Computed values

When V3Al [Pm-3n] is calculated with HSE06 hybrid DFT, the density of electronic states g(E) within roughly 0.4 eV on either side of the Fermi level is 1.142 states/eV per atom.

We ran HSE06 hybrid DFT on ScZrPSe(11-20) [R3m] (5.5 Å thick film) and found that its WF is 3.5 eV.

We ran DFT (PBEsol) on Ca3Zn11 [Immm] and found that its elastic Debye temperature θD is 306.1 K.

We ran HSE06 hybrid DFT on a Mo-for-W substitution (site 2 of 2) in CuBiW2O8 [P1] (1-in-8 replacement) (remark: doubtful: the cells may differ in a second way, such as a distortion that only some of them made, so their differences needn't come from the stated change) and found that its calculated maximum gap around the Fermi energy is 1.800 eV and its calculated electronic gap between occupied and empty levels is 1.800 eV. Experimentally, undoped CuBiW2O8 (P1) has a band gap of 1.97 eV (powder, band-edge photoluminescence).

We ran r2SCAN meta-GGA on a W-for-Nb substitution in Zr3Nb2MoN6 [P-6m2] (1-in-8 replacement) and found that its energy of substitution is 2.2 eV.

We ran PET-OMat-S (machine-learned potential) on InAl2N3(010) [Cc] (9.7 Å thick film) and found that its surface energy per unit area is 1.8 J/m².

When a two-dimensional (2D) nanosheet of Zr2NbSe6 [C2/m] (2 ML) is calculated with BEEF-vdW, the WF is 5.4 eV.

We ran r2SCAN meta-GGA on the (100) surface of IrSi [P21/c] (4.2 Å film) and found that its density of electronic states g(E) within roughly 0.2 eV on either side of the Fermi level is 0.231 states/eV per atom.

When V2MoO6 [P42/mnm] is calculated with DFT (PBEsol), the lowest zone-center optical phonon frequency (negative if imaginary) is 79.88 cm^-1.

We ran DFT (PBEsol) on CuGa2AsTe2 [I-4m2] (remark: without LO-TO splitting) and found that its highest phonon wavenumber at q = 0 (without LO–TO splitting) is 245 cm^-1.

We ran HSEsol on MgInBi(110) [F-43m] (5.0 Å thick film) and found that its IP is 3.7 eV.

We ran optB88-vdW on TaFe2Pt(100) [I-4m2] (3.7 Å thick film) and found that its magnetic moment per atom is 1.0 Bohr magnetons per atom.

We ran GAM on Pb6Te3SeS2 [Pmmm] (remark: doubtful) and found that its conduction-band effective mass is 0.19 m0.

When a Hf-for-Ti substitution in TiV5W2 [I4/mmm] (1-in-4 replacement) is calculated with HISS, the density of electronic states g(E) within roughly 0.4 eV on either side of the Fermi level is 0.850 states/eV per atom.

We ran r2SCAN meta-GGA on a neutral Mo vacancy in TaMo2CN2 [P-6m2] (cell size N_atoms = 24) and found that its density of electronic states g(E) within roughly 0.4 eV on either side of the Fermi level is 0.275 states/eV per atom.

We ran BLYP on WPt12(001) [Im-3] (3.7 Å thick film) (remark: doubtful: it includes the strain energy of another functional's geometry) and found that its surface energy per unit area is 1.3 J/m².

When a neutral Fe vacancy in CaFeSbO5 [C2/c] (32-site supercell, all Δμ = 0 relative to the elemental phases) is calculated with r²SCAN+rVV10 (remark: doubtful: it includes the strain energy of another functional's geometry), the formation enthalpy is 7.9 eV.

When a two-dimensional (2D) nanosheet of VCl3 [P-31m] (1 layer thick) is calculated with PBEsol+DMFT, the maximum dynamically screened moment of a d shell in the paramagnetic state is 2.018 μB and the largest instantaneous d-shell magnetic moment is 2.245 μB.

When In substituting for Zn in BeZnSi2As4 [I-4] (1 in 4) is calculated with HSE06 hybrid DFT (remark: doubtful: it includes the strain energy of another functional's geometry), the energy of substitution is 1.6 eV.

When a Se-for-Ge substitution in Bi2Ge3O9 [P63/m] (1-in-6 replacement) is calculated with HSE06 hybrid DFT, the calculated maximum gap around the Fermi energy is 4.152 eV and the calculated electronic gap between occupied and empty levels is 4.152 eV.

When Sc3PdAl3Si2(10-10) [P-62m] (11.4 Å thick film) is calculated with r²SCAN+D3(BJ), the WF is 3.3 eV.

When Zr2NbRh [P4/mmm] is calculated with OFR2 (remark: doubtful: it includes the strain energy of another functional's geometry), the formation energy is -0.4 eV per atom.

We ran MACE-MPA-0 (machine-learned potential) on MnCu2Al Heusler alloy [Fm-3m] and found that its average volume per atom is 13 Å^3/atom. Experiment gives it a volume of 13.17 Å³/atom (diffraction).

We ran r2SCAN meta-GGA on Hf2TiNi2 [C2/m] and found that its density of electronic states g(E) within roughly 0.4 eV on either side of the Fermi level is 1.000 states/eV per atom.

We ran DFT-LDA on a Zn-for-Li substitution in Li2MnBr4 [Cmmm] (1-in-8 replacement) and found that its net spin magnetic moment per cell is 19.01 μB and its maximum site-projected spin moment is 4.562 μB.

When the (001) surface of TiAl8 [I4/mmm] (7.8 Å film) is calculated with r2SCAN meta-GGA, the density of electronic states g(E) within roughly 0.2 eV on either side of the Fermi level is 0.602 states/eV per atom.

We ran rev-vdW-DF2 on a two-dimensional (2D) nanosheet of ordered GeS0.5Se0.5 [Pmc21] (1 layer thick) and found that its conduction-band effective mass is 0.24 m0.

We ran mBEEF on a two-dimensional (2D) nanosheet of ordered MoS0.5Se0.5Te [C2/m] (1 layer thick) (remark: doubtful) and found that its IP is 6.1 eV.

We ran DFT-LDA on Sr2NiO3Cl(100) [P4/nmm] (9.5 Å thick film) and found that its magnetic moment per atom is 0.1 Bohr magnetons per atom.

We ran HISS on a neutral Sc-on-Ba antisite defect in BaScP [P4/nmm] (cell size N_atoms = 24) and found that its density of electronic states g(E) within roughly 0.4 eV on either side of the Fermi level is 0.555 states/eV per atom.

We ran rev-vdW-DF2 on L12 AgCu3(111) [Pm-3m] (4.3 Å thick film) and found that its density of electronic states g(E) within roughly 0.2 eV on either side of the Fermi level is 0.295 states/eV per atom.

When Sc2GeO2 [I4/mmm] is calculated with r2SCAN meta-GGA, the density of electronic states g(E) within roughly 0.4 eV on either side of the Fermi level is 0.237 states/eV per atom.